Calculated properties

vacancy-ordered double perovskite Rb2SnCl6 (Fm-3m)
functional: r²SCAN0
calculated band gap: 4.84 eV
measured: optical gap = 4.42 eV (powder, diffuse reflectance)

SnO (Cmc21), at 2 GPa
functional: rev-vdW-DF2
cell length a: 4.613 Å
lattice parameter b: 4.968 Å
c-axis lattice parameter: 11.72 Å
crystallographic density D_x: 6.665 g cm⁻³
mean nearest-neighbor separation: 2.156 Å
d_min(O–first shell): 2.156 Å
measured: SnO (Cmc21): a = 5, b = 5.72, c = 11.12 Å (diffraction, on the paper's own axes); SnO (tP4, P4/nmm) at ambient pressure: density = 6.45 g/cm³

LiSrP (P-62m)
functional: DFT (PBEsol)
lowest zone-center optical phonon frequency (negative if imaginary): 99.01 cm^-1

RuSi2 (No. 225), lattice fixed to that of CoSi2
functional: r²SCAN+rVV10
density of states within about 0.2 eV of the Fermi energy: 0.541 states/eV per atom
⟨v_F⟩: 7.072 10⁵ m/s

Ru3Pd2Ge2Si3 (No. 65), external pressure of 4.5 GPa
functional: DFT (r2SCAN)
density of states within about 0.2 eV of the Fermi energy: 0.274 states/eV per atom

Fe10Bi4As (R-3m)
functional: DFT (PBE)
cell length a: 3.732 Å
c-axis lattice parameter: 67.53 Å

ordered Hf0.75Zr0.25O2 (No. 38), -0.8% (001) biaxial strain
functional: DFT (PBE)
mean atomic volume: 11.2 Å³ per atom

wurtzite HgTe (P63mc), on the lattice of CdTe
functional: PBE0
remark: doubtful: the k-mesh, or the interpolation on it, may be too coarse
calculated band gap: 0.62 eV
measured: unstrained HgTe (zincblende, F-43m): band gap = 0.0 eV (298 K, zero-gap, direct)

ordered In0.5Ga1.5O3 (No. 146), +1.2% uniaxial strain parallel to [0001]
functional: PET-OMAD-S (machine-learned potential)
lowest zone-center optical phonon frequency (negative if imaginary): 133.9 cm^-1

CuGaSn2O6 (No. 146)
functional: hybrid DFT (HSE06)
calculated band gap: 0.00 eV

CuMnSb (I-4m2), +2% uniaxial strain along [001]
functional: rSCAN
magnetic moment: 0.00 μ_B/atom

CaFeSi2O6 (No. 15), -1% (100) biaxial strain
functional: DFT (PBEsol)
mean atomic volume: 10.9 Å³ per atom
measured: unstrained CaFeSi2O6 (C2/c): volume = 11.27 Å³/atom (diffraction)